DFT results

We ran GGA-PBEsol on Mg3Y3PtAuAl [P-6] and found that its volume is 22 Å³/atom.
When ZrW2MoSe3S5 [Pm] (+0.5% uniaxial strain along [100]) is calculated with GFN1-xTB (tight binding) (remark: doubtful: it relaxed to a cell whose proportions differ from the given one's by over 8%), the volume is 19 Å³/atom.
When Ti2VCN2 [I4mm] (at 8 GPa) is calculated with r2SCAN meta-GGA, the volume is 9 Å³/atom.
We ran HSE06 hybrid DFT on Ti2Rh [I4/mmm] (at 2.5 GPa) and found that its volume is 15 Å³/atom.
We ran r2SCAN+D3(BJ)-ATM on CCl4 [C2/c] (at 8 GPa) and found that its volume is 18 Å³/atom.
When MnB2GeO6 [R-3] (spins alternating (0001) planes) is calculated with r2SCAN meta-GGA, the volume is 9 Å³/atom.
We ran GGA-PBEsol on LiTiNO [Pmmn] and found that its volume is 9 Å³/atom.
When ScSiS3 [P-31m] is calculated with SCAN+rVV10, the volume is 21 Å³/atom.
We ran GGA-PBEsol on rock-salt CdS [Fm-3m] (+1.2% biaxial strain in the (111) plane) and found that its volume is 20 Å³/atom. Experiment gives unstrained CdS (F-43m) a volume of 24.81 Å³/atom (diffraction).
We ran r2SCAN meta-GGA on SrTaSbO6 [P312] and found that its volume is 15 Å³/atom.
We ran r2SCAN meta-GGA on Y4FeNi3 [I4/mmm] and found that its volume is 19 Å³/atom.
When SnTe2 [P63mc] (-1.5% uniaxial strain along [0001]) is calculated with rev-vdW-DF2, the volume is 31 Å³/atom.
We ran PET-MAD-S 1.6 (machine-learned potential) on Zr3Nb3Ir2 [Pmm2] and found that its volume is 18 Å³/atom.
We ran HISS on CoPdCu4Zn6 [I4/mmm] and found that its volume is 13 Å³/atom.
We ran TPSS on β′-TaRu and found that its volume is 16 Å³/atom. In the lab, it shows a volume of 15.79 Å³/atom (diffraction).
We ran EAM (force field) on Cu2Al3 [P-3m1] (+2.4% uniaxial strain along [1-100]) and found that its volume is 14 Å³/atom.
We ran SevenNet-l3i5 (machine-learned potential) on Li4RhO4 [I4/m] and found that its volume is 11 Å³/atom.
We ran GGA-PBEsol on Cs2ScCl5 [P4/mmm] and found that its volume is 34 Å³/atom.
When WP2 [Cmc21] is calculated with MACE-MPA-0 (machine-learned potential), the volume is 15 Å³/atom. In the lab, WP2 (Cmc21) shows a volume of 14.64 Å³/atom (diffraction).
We ran EAM (force field) on PtCoCu6 [P4/mmm] (+1.6% biaxial strain in the (001) plane) and found that its volume is 12 Å³/atom.
When Rb2Si3Te5 [C2/m] is calculated with PET-MAD-S 1.6 (machine-learned potential), the volume is 35 Å³/atom.
When La3Cu2Sn4 [C2/m] is calculated with r2SCAN meta-GGA, the volume is 27 Å³/atom.
We ran GGA-PBEsol on CaFe2Si2 [I4/mmm] (at 2 GPa) and found that its volume is 15 Å³/atom.
When In3Al4As4Sb3 [R3m] is calculated with GGA-PBEsol, the volume is 28 Å³/atom.
We ran r2SCAN meta-GGA on LaMnSiN [P4/nmm] (spins alternating (110) planes) and found that its volume is 16 Å³/atom.
We ran r2SCAN+D3(BJ) on ordered Hf0.75Ti0.25Se2 [R-3m] (at 3 GPa) and found that its volume is 23 Å³/atom.
When BeSiN2 [P3m1] is calculated with PET-MAD-S 1.6 (machine-learned potential), the volume is 8 Å³/atom. When BeSiN2 (Pna21) is measured, the volume is 8.36 Å³/atom (diffraction).
We ran GGA-PBEsol on HgCd3S3Te [R3m] and found that its volume is 27 Å³/atom.
When RuCo2Ir2ZnGa2 [P4mm] is calculated with HISS, the volume is 13 Å³/atom.
We ran MACE-MPA-0 (machine-learned potential) on ordered Ta3W0.5Mo0.5 [Cmmm] and found that its volume is 18 Å³/atom.
We ran SevenNet-0 (machine-learned potential) on Sr3MnBi2O9 [P-3m1] and found that its volume is 15 Å³/atom.
We ran WC on Ti6Ge2Ta [P-62m] and found that its volume is 17 Å³/atom.